{"formula": "monoclinic cobalt germanide (Co6Ge5)", "sg": "C2/m", "xc": "r2SCAN", "states at the Fermi level per eV per atom of its element (Co 3d)": 0.62, "states at the Fermi level per eV per atom of its element (Ge 4s)": 0.020, "states at the Fermi level per eV per atom of its element (Ge 4p)": 0.16}
{"formula": "Zr5Au4In", "sg": "P4/mmm", "xc": "r2SCAN", "absorption of a small sphere in water (400 to 700 nm) [μm²/μm³]": 22, "absorption of a small sphere in water (700 to 1350 nm) [μm²/μm³]": 6.2}
{"formula": "CaCoRuB2", "sg": "I-4m2", "xc": "r2SCAN", "mean Bader charge (Ca) [e]": 1.44, "mean Bader charge (Co) [e]": -0.09, "mean Bader charge (Ru) [e]": -0.54, "mean Bader charge (B) [e]": -0.40}
{"formula": "tetragonal rubidium beryllium phosphide (RbBe4P3)", "sg": "P4/mmm", "xc": "r2SCAN with spin–orbit coupling", "valence spin splitting [meV]": 0.00, "valence spin splitting coefficient α [eV Å]": 0.00, "conduction spin splitting [meV]": 0.00, "conduction spin splitting coefficient α [eV Å]": 0.00}
{"formula": "orthorhombic neodymium silver arsenide (NdAgAs2)", "sg": "Pnma", "xc": "r2SCAN", "shear modulus [GPa]": 46.2, "Young's modulus [GPa]": 116, "Poisson ratio": 0.26, "density [g/cm³]": 7.61, "hydrostatic bulk modulus [GPa]": 80.1, "universal anisotropy index": 0.18}
{"formula": "rhombohedral MnBO3", "sg": "R-3", "xc": "r2SCAN+U", "magnetisation [T]": 1.02}
{"formula": "monoclinic rubidium sodium neptunium chloride (Rb2NaNpCl6)", "sg": "P2_1/c", "xc": "r2SCAN+U", "energy above hull [meV/atom]": 22, "density [g/cm³]": 3.43}
{"formula": "cubic rubidium plutonium oxide (RbPuO3)", "sg": "Pm-3m", "xc": "r2SCAN", "distance to the next valence band of its spin [eV]": 0.32}
{"formula": "tetragonal Sc-Rh-Au compound Sc5Rh4Au", "sg": "P4/mmm", "xc": "r2SCAN", "wavelength (dip in reflectance) [nm]": 430, "reflectance (dip in reflectance) [%]": 27}
{"formula": "rhombohedral lanthanum lutetium oxide (LaLuO3)", "sg": "R-3", "xc": "HSE06", "calculated band gap [eV]": 5.37, "measured": "LaLuO3 (Pnma): optical gap = 5.6 eV (at an unstated temperature, on a single crystal)"}
{"formula": "DyAu2In", "sg": "Fm-3m", "xc": "r2SCAN", "states at Fermi level with spin-orbit coupling [per eV per atom]": 0.37}
{"formula": "monoclinic Eu2Zn(BO3)2", "sg": "C2/m", "xc": "r2SCAN", "mean Bader basin volume (Eu) [Å³]": 17.1, "mean Bader basin volume (Zn) [Å³]": 8.8, "mean Bader basin volume (B) [Å³]": 1.6, "mean Bader basin volume (O) [Å³]": 13.2}
{"formula": "tetragonal strontium iridium palladium antimonide (Sr2Ir3PdSb4)", "sg": "P-4m2", "xc": "r2SCAN", "plasma frequency [eV]": 3.83, "rms Fermi velocity [×10⁵ m/s]": 4.93, "resistivity times mean free path [×10⁻¹⁶ Ω m²]": 18.1, "lowest plasma frequency [eV]": 2.50, "highest plasma frequency [eV]": 4.34, "resistivity times mean free path along best axis [×10⁻¹⁶ Ω m²]": 13.7}
{"formula": "orthorhombic calcium manganese titanium oxide (Ca8Mn6Ti2O23)", "sg": "Pmm2", "xc": "r2SCAN+U", "resistivity times mean free path along worst axis [×10⁻¹⁶ Ω m²]": 826, "spin polarisation of current [%]": -11}
{"formula": "C11H14N2O4", "sg": "P21", "xc": "r2SCAN+rVV10", "electrons per atom (filled shells, N 2p)": 2.8, "band centre from the valence band top (filled shells, N 2p) [eV]": -6.57}
{"formula": "cubic Ti-Cr-Mn compound TiCr2Mn", "sg": "F-43m", "xc": "r2SCAN", "nearest neighbours (Cr–Cr) [Å]": 2.58, "nearest neighbours (Ti–Cr) [Å]": 2.58, "nearest neighbours (Ti–Mn) [Å]": 2.58}
{"formula": "triclinic C7H10NO5P", "sg": "P-1", "xc": "r2SCAN+rVV10", "electrons per atom (filled shells, O 2p)": 4.9, "band centre from the valence band top (filled shells, O 2p) [eV]": -2.94, "electrons per atom (filled shells, N 2p)": 3.9, "band centre from the valence band top (filled shells, N 2p) [eV]": -6.96}
{"formula": "orthorhombic Ta-W compound Ta2W", "sg": "Cmcm", "xc": "r2SCAN", "states at the Fermi level per eV per atom of its element (Ta 5d)": 0.70, "states at the Fermi level per eV per atom of its element (W 5d)": 0.66}
{"formula": "tetragonal Li3CuAt4", "sg": "I-42m", "xc": "r2SCAN+rVV10", "nearest neighbours (Cu–At) [Å]": 2.70, "nearest neighbours (Li–At) [Å]": 2.83}
{"formula": "tetragonal lanthanum aluminum bromide (La10Al5Br4)", "sg": "I4/mcm", "xc": "r2SCAN+rVV10", "formation energy [eV/atom]": -0.95}
{"formula": "tetragonal lanthanum magnesium rhodium germanide (La2MgRh3Ge4)", "sg": "P-4m2", "xc": "r2SCAN", "electrons per atom (filled shells, La 5d)": 2.2, "band centre from the Fermi level (filled shells, La 5d) [eV]": -2.41, "electrons per atom (filled shells, La 4f)": 0.2, "band centre from the Fermi level (filled shells, La 4f) [eV]": -1.70, "electrons per atom (filled shells, Rh 4d)": 8.4, "band centre from the Fermi level (filled shells, Rh 4d) [eV]": -2.47}
{"formula": "tetragonal ordered Cd0.5Zn0.5Te", "sg": "P-4m2", "xc": "r2SCAN+rVV10", "field gradient Vzz (Te) [×10²¹ V/m²]": -4.90, "field gradient's asymmetry (Te)": 0.59}
{"formula": "tetragonal Zr-Rh-Pt-In compound ZrRhPtIn", "sg": "I-4m2", "xc": "r2SCAN", "volume [Å³/atom]": 17.3}
{"formula": "orthorhombic Sc-Ag-Ga compound ScAgGa2", "sg": "Cmcm", "xc": "r2SCAN", "interband ε2 (0.5 eV)": 36, "interband ε2 (0.75 eV)": 38, "interband ε2 (1 eV)": 27, "interband ε2 (1.25 eV)": 27, "interband ε2 (1.5 eV)": 30, "interband ε2 (2 eV)": 23}